Simulation summary

When Zr₄CN₃ (space group Pm3̄m, cubic) is calculated with r²SCAN, the calculated band gap is 0.0 eV.
In the lab, RbF (Fm-3m) shows a volume of 22.43 Å³/atom (diffraction). When RbF (space group Cmcm, orthorhombic) is calculated with r²SCAN, the average volume per atom is 20 Å^3/atom.
We ran GW (G0W0@r2SCAN) on Cs₄LiInSn₃ (space group Cc, monoclinic) (start: r²SCAN) and found that its calculated band gap is 1.5 eV.
We ran r²SCAN on Mg₃FeInN₄ (space group P6₃mc, hexagonal) and found that its calculated band gap is 1.4 eV.
We ran r2SCAN+rVV10 on Al₂GeSb₂ (space group P6₃/mmc, hexagonal) and found that its formation energy per atom is 0.2 eV/atom.
We ran r²SCAN on K₅Ga₂O₅(NO₃) (space group P6̄2c, hexagonal) and found that its calculated band gap is 1.6 eV.
When CrHfO5 (space group R-3m) is calculated with r2SCAN+rVV10, the average volume per atom is 15 Å^3/atom.
When CuFeRh₄O₈ (space group F4̄3m, cubic) is calculated with HSE06, the maximum on-site magnetic moment is 3.85 μ_B, the spontaneous magnetization is 0.38 T and the ferromagnetic stabilization energy relative to the lowest competing magnetic order is 2 meV per magnetic atom.
We ran r²SCAN on Mn₇C (space group Pmm2, orthorhombic) and found that its formation energy per atom is 0.0 eV/atom.
When PdGeS3 (space group Pnnm) is calculated with rev-vdW-DF2, the net magnetic moment μ is 0.0 μ_B/atom.
When Be15SiB2C6 (space group Pmmn) is calculated with r²SCAN, the shear modulus μ is 222 GPa and the Young's modulus is 482 GPa.
We ran r2SCAN+rVV10 on Au₂SbSe₃ (space group P1̄, triclinic) and found that its ρ is 7.82 g/cc, its energy relative to competing phases is 49 meV/atom and its atomisation energy per atom is 3.20 eV/atom.
When RhVS₃ (space group P2₁/m, monoclinic) is calculated with r2SCAN+rVV10, the formation energy per atom is -0.9 eV/atom.
When Zn₂O(CN₂) (space group C2/c, monoclinic) is calculated with r2SCAN+rVV10, the calculated smallest direct gap is 2.49 eV.
When InSbO₄ (space group Cmmm, orthorhombic) is calculated with r2SCAN+rVV10, the calculated band gap is 1.5 eV.
We ran the learned potential PET-MAD, at its own relaxed structure and not DFT's on InO (space group I4/mmm, tetragonal) and found that its volume after relaxation with a machine learning potential is 18.42 Å^3/atom, its ML-potential energy of formation for structures optimised with the same potential is -1.498 eV/atom and its energy relative to competing phases from a machine-learning potential at its own optimized geometries is 48 meV/atom.